Simulation summary

| formula | symmetry | case | experiment | functional | remark | result |
|---|---|---|---|---|---|---|
| CuIn2GeO6 | P-6m2 | +2.4% biaxial strain in the (0001) plane, other dimensions held | - | DFT (PBEsol) | - | calculated bandgap energy 0.00 eV |
| PdTa2S4Se2 | - | sheet | - | r2SCAN meta-GGA | - | D(E) averaged from about 0.2 eV below to about 0.2 eV above EF 0.140 states/eV per atom |
| ordered Zr0.5Ti0.5O2 | No. 12 | -1.5% biaxial strain in (001), no Poisson relaxation | - | PET-MAD-S 1.6+D3(BJ) (machine-learned potential) | - | strain energy per atom 7.356 meV/atom; half-trace of the in-plane stress tensor (compression negative) -6.389 GPa |
| Ta7Fe6 | No. 166 | -0.8% equibiaxial strain in (0001) | - | CHGNet 0.3.0 (machine-learned potential) | - | cell volume per atom 14.6 Å^3/atom |
| ordered In0.5Ga0.5P0.5As0.5 | No. 115 | -2.4% equibiaxial strain in (110) | - | DFT (PBEsol) | - | strain energy per atom 9.415 meV/atom; half-trace of the in-plane stress tensor (compression negative) -2.634 GPa |
| TiGeO4 | Cmmm | - | - | DFT (PBE) | - | unit-cell parameter a 6.478 Å; cell parameter along the b axis 6.505 Å; c lattice constant 2.920 Å; mass density 4.980 g cm⁻³; mean distance to the closest neighbouring atom 1.930 Å |
| La2SnN2S2 | No. 187 | at 2 gigapascals | - | r2SCAN meta-GGA | - | cell volume per atom 20.1 Å^3/atom |
| GeBiSbTe4 | - | sheet, +3% uniaxial strain along a shortest lattice vector, other dimensions held | - | HSE06@PBE | doubtful | valence band maximum below the vacuum level 4.81 eV |
| WReSe4 | No. 8 | +1.6% biaxial strain in (100), no Poisson relaxation | - | PBE+D3(BJ) | - | mean distance to the closest neighbouring atom 2.519 Å; min. Re–1NN distance 2.495 Å; maximum first-shell bond length around rhenium 2.546 Å |
| wurtzite AlAs | - | lattice parameters set to GaAs values | unstrained AlAs (zinc blende, F-43m): highest zone-centre phonon 363 cm⁻¹ (Raman) | GFN1-xTB (tight binding) | without LO-TO splitting | top zone-centre optical mode 293 cm^-1 |
| Pb4As2O | No. 139 | - | - | DFT (PBEsol) | without LO-TO splitting | top zone-centre optical mode 190 cm^-1 |
| Cs2NaMnF6 | No. 12 | - | - | PBE+U | - | E_f -2.99 eV per atom |
| ordered TlGaS0.5Se1.5 | - | atomically thin sheet | - | PET-OMAD-S (machine-learned potential) | - | E_f -0.31 eV per atom |
| InGaAlN3 | No. 156 | - | - | PET-OMat-S (machine-learned potential) | - | E_f -0.55 eV per atom |
| TiReSSe3 | No. 156 | - | - | r2SCAN meta-GGA | - | D(E) averaged from about 0.2 eV below to about 0.2 eV above EF 0.476 states/eV per atom; degree of spin polarisation around EF 47.08 %; max. atomic spin moment ms 0.533 Bohr magnetons |
| W2Ta | No. 69 | - | - | MS2 | doubtful: it includes the strain energy of another functional's geometry | E_f -0.06 eV per atom |
| Ga4Se3S | P3m1 | - | - | PBE+D3(BJ) | - | calculated bandgap energy 0.95 eV |
| K2SnCl6 | No. 225 | - | volume 27.64 Å³/atom (diffraction) | DFT-LDA | - | cell volume per atom 24.8 Å^3/atom |
| WC | No. 186 | +3.6% biaxial strain in (0001), no Poisson relaxation | unstrained WC (P-6m2): band gap 0 eV (a metal, no gap) | DFT-LDA | - | calculated bandgap energy 0.00 eV |
| Ni3Zn | No. 221 | lattice parameters set to Ni3Si values | - | WC | - | magnetic moment 0.30 μ_B/atom |
| Ni3Zn3Ge2 | Pm | +1% biaxial strain in the (001) plane | - | DFT (PBEsol) | - | cell volume per atom 12.6 Å^3/atom |
| Hf3Al3C5 | No. 194 | +2% biaxial strain in (0001), no Poisson relaxation | - | r2SCAN meta-GGA | - | mean distance to the closest neighbouring atom 2.153 Å; min. C–1NN distance 1.954 Å; maximum first-shell bond length around carbon 2.382 Å |
| CSi7 | No. 8 | - | - | DFT (PBEsol) | - | mass density 2.507 g cm⁻³; mean distance to the closest neighbouring atom 2.137 Å; unit-cell parameter a 13.61 Å; cell parameter along the b axis 3.629 Å; c lattice constant 6.304 Å; interaxial angle β in the conventional cell 117.4 ° |
| CrTaO4 | No. 109 | - | - | DFT (PBEsol) | - | magnetic moment 0.50 μ_B/atom |